* tetragonal MgIn2Te4 (No. 82): hybrid DFT (HSE06) computed E_g 2.02 eV
* triclinic Ag4Hg3Sn2Se9 (No. 1): HSE06+D3 computed E_g 0.87 eV
* monoclinic Tb2Ir2Si (No. 15): DFT (r2SCAN) (remark: 4f levels left out) computed E_g 0.00 eV
* orthorhombic BaBi2Nb2O9 (No. 36): hybrid DFT (HSE06) computed E_g 3.61 eV [observed: BaBi2Nb2O9 (I4/mmm): band gap 3.2 eV (powder, UV-visible absorption)]
* tetragonal Be8Cd7SnGe16P32 (No. 82), no spin: r²SCANh computed E_g 0.00 eV
* tetragonal AgZn2InTe4 (No. 121): an optimally tuned hybrid with spin-orbit coupling computed E_g 1.47 eV
* triclinic Zr7Mo(P2O7)8 (No. 2): PBE0 computed E_g 2.90 eV
* zavaritskite (BiOF) (No. 129): hybrid DFT (HSE06) computed E_g 4.51 eV [observed: band gap 3.64 eV (optical gap)]
* CaCd3O4 (Cmmm): hybrid DFT (HSE06) computed E_g 1.63 eV
* spinel Y2CdSe4, start: r²SCAN: GW (G0W0@r²SCAN) computed E_g 2.02 eV
* monoclinic Cd2Pb2As3N (No. 5): r²SCAN+rVV10 computed E_g 0.00 eV
* tetragonal Al2GeS (No. 122): HSE06+D3 computed E_g 1.69 eV
* tetragonal NaMgP (No. 129): hybrid DFT (HSE06) computed E_g 2.42 eV
* monoclinic Sc2OSe2 (No. 12): hybrid DFT (HSE06) computed E_g 1.97 eV
* CuPt-ordered Ga0.5Al0.5As (No. 160): G0W0 with spin-orbit coupling computed E_g 1.88 eV
* tetragonal La2BiTe (No. 141): hybrid DFT (HSE06) computed E_g 0.00 eV
* orthorhombic Cu24Al7Bi (No. 44): DFT (r2SCAN) computed E_g 0.00 eV
* trigonal AlGeO3 (No. 162): evGW0 computed E_g 6.55 eV
* monoclinic Ba8Mn8O21 (No. 6): hybrid DFT (HSE06) computed E_g 2.54 eV
* orthorhombic K2TiO3 (No. 63): hybrid DFT (HSE06) computed E_g 5.19 eV
* tetragonal FeCd3In8Sn4As16 (No. 119): hybrid DFT (HSE06) computed E_g 0.56 eV
* TlSc3N2 (P63/mmc): hybrid DFT (HSE06) computed E_g 0.00 eV
* orthorhombic CdSO4 (No. 63): hybrid DFT (HSE06) computed E_g 4.99 eV
* Y2In (Pnma): DFT (r2SCAN) computed E_g 0.00 eV
* orthorhombic KCaCl3 (No. 63): hybrid DFT (HSE06) computed E_g 6.84 eV
* orthorhombic BiSc3Te2 (No. 63): r²SCAN+rVV10 computed E_g 0.00 eV
* scheelite SrWO4 (I41/a): DD-r²SCANH with spin-orbit coupling computed E_g 7.53 eV
* rhombohedral MgGe(BO3)2 (No. 148): hybrid DFT (HSE06) computed E_g 6.56 eV
* GeSi2S6 (C2/c): hybrid DFT (HSE06) computed E_g 2.80 eV
* tetragonal PtSi15C16 (No. 121): hybrid DFT (HSE06) computed E_g 0.72 eV
* monoclinic Tl2Re3Se6 (No. 15): hybrid DFT (HSE06) computed E_g 1.54 eV
* monoclinic Ca7CrZr4O16 (No. 8): hybrid DFT (HSE06) computed E_g 3.40 eV